Compound	Space group	System	Method	Result	experiment
tetragonal Mn2FeCuN	P4/mmm	-	r²SCAN	density 6.92 g/cm³; energy above competing phases 102 meV/atom; cohesive energy 4.17 eV/atom; states at Fermi level 0.46 per eV per atom	-
V3PdSb4	Cmcm	double counting: fixed, bands: r2scan, kelvin: 600	r2SCAN+DMFT at 600 K with a fixed double counting, paramagnetic	paramagnet's gap by DMFT 0.0 eV; paramagnet's largest lasting local moment along one axis by DMFT 1.39 μB; largest instantaneous local moment along one axis by DMFT 2.29 μB	-
TaGaC	P4/nmm	-	r²SCAN	density 9.87 g/cm³; energy above competing phases 304 meV/atom; cohesive energy 6.29 eV/atom; states at Fermi level 0.24 per eV per atom	-
hexagonal EuNi3N3	P6/mmm	-	r²SCAN	volume 12 Å³ per atom	-
triclinic Zn7Be5Si6O24	P1	-	HSE06	calculated band gap 5.7 eV	-
orthorhombic Nb4Fe2Ge	Cmmm	-	PBEsol	density 8.89 g/cm³; states at Fermi level 0.73 per eV per atom	-
triclinic Ga2SiO3	P-1	-	r²SCAN	density 4.08 g/cm³; energy above competing phases 74 meV/atom; cohesive energy 5.17 eV/atom; states at Fermi level 0.06 per eV per atom	-
orthorhombic Re5Tc4Ge	Amm2	-	r²SCAN	energy of formation 0.0 eV per atom	-
triclinic Zn7Mo6O24	P-1	-	r2SCAN+U	density 4.61 g/cm³; energy above competing phases 65 meV/atom	-
hexagonal Cr5AlC4	P6_3/mmc	double counting: fixed, bands: r2scan, kelvin: 600	r2SCAN+DMFT at 600 K with a fixed double counting	magnetic ions' share of the states at the poorer edge of the gap by DMFT, taken as 0 if there is no gap or a wide band sets it 0.00 %	-
orthorhombic Cr5B2	Cmmm	-	r²SCAN	net moment 0.1 μB per atom	-
orthorhombic CuTe2Cl	Pcca	-	optB86b-vdW	volume 26 Å³ per atom	CuTe2Cl (P21/c): volume 27.39 Å³/atom (diffraction)
Ba6Si	P21/c	-	r²SCAN	net moment 0.0 μB per atom	-
monoclinic Cs9(CN)2I7	C2/m	-	r2SCAN, harmonic	lowest optical phonon at Γ (negative if imaginary) by r2SCAN 17 cm⁻¹; highest phonon at Γ without the LO shift by r2SCAN 2122 cm⁻¹; lowest phonon among the waves that double the cell (negative if imaginary) by r2SCAN -15 cm⁻¹; most imaginary phonon (negative, or 0 if there is none) by r2SCAN -15 cm⁻¹; top of the phonon spectrum by r2SCAN 2122 cm⁻¹	-
TiNi5Ge	P63/mmc	-	r²SCAN	density 8.32 g/cm³; energy above competing phases 193 meV/atom; cohesive energy 4.74 eV/atom; states at Fermi level 0.83 per eV per atom	-
trigonal Cu2NiWS5	P-3m1	-	r2SCAN+rVV10	density 6.09 g/cm³; energy above competing phases 111 meV/atom; cohesive energy 4.55 eV/atom; states at Fermi level 0.38 per eV per atom	-
Fe4N	P312	-	PBEsol	largest atomic moment 1.95 μB; magnetisation 1.80 T; size of the spin polarisation at Fermi level 27 %; lead of parallel spins over the best other order 45 meV per magnetic atom	Fe4N (Pm-3m): saturation magnetisation 1.74 T (298 K); Fe4N (γ', Pm-3m): ordered moment 2.01 μB (for Fe, Fe(II) face-centre site, neutron or hyperfine field)
monoclinic NaMgSi3N5	P2_1	-	r²SCAN	bulk modulus 185 GPa	-
tetragonal Na4CdOF4(001) surface	P4/mmm	-	r²SCAN	surface energy 0.3 J/m²	-
alpha-Ge3N4	-	-	the RPA on two polymorphs	correction by the RPA to the energy above the start 0.0 meV per atom; energy above the start by the RPA 0.0 meV per atom; lowering by the RPA of the energy above the start 0.0 meV per atom	-
orthorhombic Ti7Si3	Fmmm	-	r²SCAN	net moment 0.0 μB per atom	-
trigonal SrI2	P-3m1	-	r2SCAN+rVV10	shear modulus 6 GPa; Young's modulus 16 GPa	-
triclinic Cu4ZrO4	P-1	-	r²SCAN	largest atomic moment 0.60 μB; magnetisation 0.00 T; size of the spin polarisation at Fermi level 0.00 %; lead of parallel spins over the best other order -15.5 meV per magnetic atom	-
tetragonal CaNb6Ga	P4/nmm	-	r²SCAN	density 7.11 g/cm³; energy above competing phases 129 meV/atom; cohesive energy 5.46 eV/atom; states at Fermi level 1.03 per eV per atom	-
tetragonal MoMnFe	P4_122	-	r²SCAN	shear modulus 92 GPa; Young's modulus 230 GPa	-
triclinic SnRu2Se4	P1	-	r2SCAN+rVV10	energy of formation -0.4 eV per atom	-
Zn2InN	Pmc21	-	r²SCAN	density 7.04 g/cm³; energy above competing phases 51 meV/atom; cohesive energy 2.53 eV/atom; states at Fermi level 0.16 per eV per atom	-
hexagonal TiCrGe	P-62m	double counting: fixed, bands: r2scan, kelvin: 600	r2SCAN+DMFT at 600 K with a fixed double counting	magnetic ions' share of the states at the poorer edge of the gap by DMFT, taken as 0 if there is no gap or a wide band sets it 0.00 %	-
tetragonal W7Si3	I422	-	r²SCAN	volume 15 Å³ per atom	-
orthorhombic CrSeI	Pmmn	-	r2SCAN+rVV10	shear modulus 21 GPa; Young's modulus 50 GPa	-
orthorhombic Gd2Mg2O5	Pnma	-	r²SCAN	volume 13 Å³ per atom	-
monoclinic CoFeVO5	C2/c	-	r2SCAN+U	largest atomic moment 3.94 μB; magnetisation 0.00 T; lead of parallel spins over the best other order -79 meV per magnetic atom	-